Computed values

wulfenite (PbMoO4) (I41/a), pH: 5 9, window: concentration | a Pourbaix diagram (PBE, with tabulated energies of ions and oxides) | maximum aqueous decomposition free energy between pH 5 and 9 and between 0.6 and 1 V 0.00 eV/atom | worst-case fractional loss of atoms other than oxygen and hydrogen by dissolution or gas release in the window pH 5 to 9, 0.6 to 1 V 0.0 % | V(O-containing solid products)/V(parent) at the parent's least stable point for pH = 5 to 9 and E = 0.6 to 1 V 0.0 | log10 of maximum solubility in mol/kg over pH 5 to 9 and 0.6 to 1 V -7.8